DFT results

We ran GW (G₀W₀@r²SCAN) on Cu2FeSiSe4 (I-42m, tetragonal) and found that its calculated lowest direct bandgap is 1.50 eV, its calculated band gap in the presence of spin-orbit coupling is 1.29 eV, its VBM quasiparticle weight Z is 0.61 and its CBM quasiparticle weight Z is 0.59. We ran HSE06 hybrid DFT on RuHBr4 (C2/c, monoclinic) and found that its calculated lowest direct bandgap is 1.87 eV. We ran HSE06 hybrid DFT on Pu2Ti2O7 (C2/m, monoclinic) and found that its calculated lowest direct bandgap is 3.04 eV. We ran HSE06 hybrid DFT on YHBrCl (P-6m2, hexagonal) and found that its calculated lowest direct bandgap is 4.90 eV and its calculated band gap in the presence of spin-orbit coupling is 4.86 eV. We ran r2SCAN meta-GGA on Pa2N2S (P-3m1, trigonal) and found that its calculated lowest direct bandgap is 0.28 eV and its calculated band gap in the presence of spin-orbit coupling is 0.00 eV. We ran GW (G₀W₀@r²SCAN) on ordered Ga0.2Al0.8Sb (Imm2, orthorhombic) and found that its calculated lowest direct bandgap is 2.01 eV, its VBM quasiparticle weight Z is 0.78, its CBM quasiparticle weight Z is 0.78, its calculated band gap in the presence of spin-orbit coupling is 1.57 eV and its calculated min. direct gap (incl. SOC) is 1.80 eV. Measurements on Ga0.2Al0.8Sb (alloy, F-43m) find a band gap of 1.49 eV (300 K, cast ingot, p-type 8.6e17 to 2.8e18 cm-3, optical). When BaGaBi (P3m1) is calculated with HSE06 hybrid DFT, the calculated lowest direct bandgap is 0.73 eV, the calculated band gap in the presence of spin-orbit coupling is 0.05 eV and the calculated min. direct gap (incl. SOC) is 0.28 eV. We ran HSE06 hybrid DFT on Li3Pm2TbSe6 (C2/m, monoclinic) (remark: 4f levels left out) and found that its calculated lowest direct bandgap is 2.76 eV. We ran HSE06 hybrid DFT on LiNiO2 (C2/m, monoclinic) and found that its calculated lowest direct bandgap is 2.60 eV. Experiment gives LiNiO2 (R-3m) a band gap of 0.4 eV (powder). When LaTeF (P4/nmm, tetragonal) is calculated with r2SCAN meta-GGA, the calculated lowest direct bandgap is 1.08 eV and the calculated band gap in the presence of spin-orbit coupling is 0.82 eV. When GdCrF6 (R-3, rhombohedral) is calculated with HSE06 hybrid DFT, the calculated lowest direct bandgap is 5.86 eV. We ran HSE06 hybrid DFT on TlPTeO5 (P-1, triclinic) and found that its calculated lowest direct bandgap is 4.84 eV, its calculated band gap in the presence of spin-orbit coupling is 4.58 eV and its calculated min. direct gap (incl. SOC) is 4.77 eV. We ran HSE06 hybrid DFT on C16H10F10KNO (P-1, triclinic) and found that its calculated lowest direct bandgap is 3.60 eV and its calculated band gap in the presence of spin-orbit coupling is 3.57 eV. We ran HSE06 hybrid DFT on KAlP4O12 (C2/m, monoclinic) and found that its calculated lowest direct bandgap is 7.26 eV and its calculated band gap in the presence of spin-orbit coupling is 7.26 eV. When LiCo(CO3)2 (R-3, rhombohedral) is calculated with r²SCAN+U, the calculated lowest direct bandgap is 3.01 eV. We ran HSE06 hybrid DFT on Ba3BiN (Pm-3m, cubic) and found that its calculated lowest direct bandgap is 0.51 eV, its calculated band gap in the presence of spin-orbit coupling is 0.38 eV and its calculated min. direct gap (incl. SOC) is 0.38 eV.